Calculated properties

crystal	space group	case	functional	remark	result	experimental value
ScGe2SbS5	Cm, no. 8	-	GGA-PBEsol	-	mean atomic volume 21.6 Å³ per atom	-
cesium silver magnesium telluride (CsAgMgTe2)	I-4m2, no. 119	uniaxially strained by +1.5% along [100]	PBEsol+D3(BJ)-ATM	-	εs 10.1	-
lutetium gallium aluminum sulfide (LuGaAl2S6)	R3m, no. 160	-	r²SCAN+D3(BJ)-ATM	doubtful: it includes the strain energy of another functional's geometry	heat of formation -1.43 eV/atom	-
antifluorite dicalcium silicide	-	uniaxially strained by +1.5% along [001]	WC	-	calculated electronic band gap 0.75 eV	unstrained Ca2Si (Pnma): band gap = 0.9 eV (298 K, from conductivity slope or optical absorption edge, not stated which)
boron phosphide	Fm-3m, no. 225	-	r²SCAN	-	heat of formation 0.72 eV/atom	BP (cubic, F-43m): formation enthalpy = -27.6 kcal/mol (298 K)
cesium potassium lanthanum fluoride (Cs2KLaF6)	Fm-3m, no. 225	-	GGA-PBEsol	-	mean atomic volume 22.5 Å³ per atom	-
Y-Cu-Tl compound YCuTl5	P4/mmm, no. 123	cell parameters taken from YCuIn5	mBEEF	doubtful	mean density of states in a window of roughly ±0.2 eV centred on EF 0.448 states/eV per atom	-
potassium tetrabromopalladate	I4/mmm, no. 139	-	GGA-PBEsol	-	mean atomic volume 33.2 Å³ per atom	K2PdBr4 (P4/mmm): volume = 33.79 Å³/atom (diffraction)
strontium hydride	Fm-3m, no. 225	-	LDA (VWN)	-	calculated electronic band gap 0.42 eV	-
Cs3TaS2Se2	Fmm2, no. 42	+2% biaxial strain parallel to (001), zero out-of-plane strain	HSE	-	calculated Eg (direct) 3.391 eV; elastic strain energy 3.371 meV/atom; average in-plane stress (σxx + σyy)/2 (tensile > 0) 0.633 GPa	-
Pb3SiGe4	Amm2	-	HSE	without LO-TO splitting	highest optical phonon frequency at Γ 318 cm⁻¹	-
NaAcSbH	P-6m2, no. 187	-	TASK	-	hole eff. mass (directional harmonic avg.) 0.723 m0	-
calcium bismuth hafnium oxide (CaBi2HfO6)	R3, no. 146	(0001) biaxial strain, ε = -3.6%	HSE	-	mean atomic volume 14.5 Å³ per atom	-
B20 RuGe	-	uniaxially strained by -1% along [001]	r²SCAN	-	lowest optical phonon frequency at Γ (imaginary shown as negative) 119.2 cm⁻¹	-
ScAl2N3	I-4m2	-1% uniaxial strain along [001]	WC	-	mean atomic volume 11.7 Å³ per atom	-
La4Ni3PtZn2	Cm	-	PET-OMat-S (machine-learned potential)	-	polycrystalline transverse sound velocity 1.535 km/s; Debye temperature ΘD from the average sound velocity 186.0 K	-